We ran r2SCAN+D3(BJ) on Ga2 Se1 Te1 (space group No. 160) and found that its computed smallest valence-to-conduction band gap at the same k-point is 0.918 eV. In the lab, GaTe0.5Se0.5 (alloy, monoclinic, C2/m) shows a band gap of 1.8 eV (nanostructure, photoluminescence). When Ge1 La2 O7 Si1 (space group No. 8) is calculated with PBEsol, the computed smallest valence-to-conduction band gap at the same k-point is 4.350 eV. We ran GW (G0W0 from PBE) on macedonite (lead titanate) and found that its computed smallest valence-to-conduction band gap at the same k-point is 3.781 eV. We ran PBE0 on Bi1 I6 Li2 Rb1 (space group No. 225) and found that its computed smallest valence-to-conduction band gap at the same k-point is 3.961 eV. When Ba1 Hf2 O6 Pb1 (space group No. 123) is calculated with r2SCAN, the computed smallest valence-to-conduction band gap at the same k-point is 4.109 eV. We ran PBE0@PBE on trirutile zinc tantalate (uniaxial strain ∥ [110]: -1.6%) and found that its computed smallest valence-to-conduction band gap at the same k-point is 5.373 eV. As measured, unstrained ZnTa2O6 (Pbcn) has a band gap of 4.36 eV. We ran r2SCAN on ZrSiO4 (space group C2) and found that its computed smallest valence-to-conduction band gap at the same k-point is 5.443 eV. We ran WC on Al3 In1 O8 Zn2 (space group No. 166) (at p = 12 GPa) and found that its computed smallest valence-to-conduction band gap at the same k-point is 3.154 eV. We ran LDA on novgorodovaite (CaCH2O3Cl) ((001) in-plane biaxial strain of -2%) and found that its computed smallest valence-to-conduction band gap at the same k-point is 3.468 eV. When Ca1 Hf2 O6 Sr1 (space group No. 123) is calculated with mBJ, the computed smallest valence-to-conduction band gap at the same k-point is 5.563 eV. We ran PBE on Li1 Na1 Si2 (space group No. 44) and found that its computed smallest valence-to-conduction band gap at the same k-point is 0.282 eV. We ran HSEsol on AlN (space group P63/mmc) (-0.75% uniaxial strain along [11-20]) and found that its computed smallest valence-to-conduction band gap at the same k-point is 6.602 eV. Experiment gives AlN (F-43m) a smallest direct gap of 5.93 eV (film, spectroscopic ellipsometry). When Li2VNbO6 (space group R3) is calculated with PBEsol0, the computed smallest valence-to-conduction band gap at the same k-point is 4.877 eV. When a two-dimensional (2D) nanosheet of molybdenum trioxide is calculated with HSE06@PBE, the computed smallest valence-to-conduction band gap at the same k-point is 4.399 eV. We ran PBE+D3 on wurtzite lithium chloride and found that its computed smallest valence-to-conduction band gap at the same k-point is 6.051 eV. Measurements on LiCl (Fm-3m) find a band gap of 9.5 eV (approximate, exciton absorption not clearly separated, optical absorption). We ran r2SCAN on Ge1 S3 Se1 Sn1 (space group No. 46) ((001) in-plane biaxial strain of +1.5%) and found that its computed smallest valence-to-conduction band gap at the same k-point is 0.425 eV. We ran PBE0@PBE on O6 Si1 Sn1 Zn2 (space group No. 146) (ε_biax = +2.4% in the (0001) plane, all other strains zero) and found that its computed smallest valence-to-conduction band gap at the same k-point is 4.709 eV. We ran WC on Na1 O2 Sc1 (space group No. 141) and found that its computed smallest valence-to-conduction band gap at the same k-point is 3.452 eV. We ran LDA on O8 Ti3 Zr1 (space group No. 115) ((001) in-plane biaxial strain of +2.4%) and found that its computed smallest valence-to-conduction band gap at the same k-point is 1.964 eV. When Ga1 In1 O6 Sc2 (space group No. 146) (ε_biax = +2% in the (11-20) plane, all other strains zero) is calculated with HSE06+D3(BJ)-ATM, the computed smallest valence-to-conduction band gap at the same k-point is 5.266 eV. When As1 Ga2 P1 (space group No. 156) is calculated with GW (G0W0 from PBEsol), the computed smallest valence-to-conduction band gap at the same k-point is 1.517 eV. Measurements on GaP0.5As0.5 (alloy, F-43m) find a smallest direct gap of 2.04 eV (polycrystal, 1e+17 carriers per cm³, 300 K, electroreflectance). When Hf1 S1 Se1 (space group No. 156) ((0001) in-plane biaxial strain of -1%) is calculated with GW (G0W0 from PBE), the computed smallest valence-to-conduction band gap at the same k-point is 2.258 eV. We ran GW (G0W0 from PBE) on Be3 O4 Zn1 (space group No. 38) (uniaxial strain ∥ [010]: +1.5%) and found that its computed smallest valence-to-conduction band gap at the same k-point is 5.859 eV. When Hf2 Mg1 O6 Zn1 (space group No. 146) is calculated with HSE06@PBE, the computed smallest valence-to-conduction band gap at the same k-point is 6.436 eV.